BiTeCl (P6_3mc, #186), -0.8% biaxial strain in the (0001) plane; GW (G0W0@LDA); calculated smallest direct gap 1.867 eV; vs lab value: unstrained BiTeCl (polar hexagonal layered, P63mc): band gap 0.7 eV (optical spectroscopy)
ZrSiC2 (P63mc), -2% biaxial strain in the (0001) plane; GW (G0W0@PBE); calculated smallest direct gap 1.099 eV
GaAl2Sb3 (P3m1, #156); r²SCAN; calculated smallest direct gap 0.751 eV
NaCuS (P4/nmm, #129), +3% biaxial strain in the (001) plane, other dimensions held; HSE06; calculated smallest direct gap 1.473 eV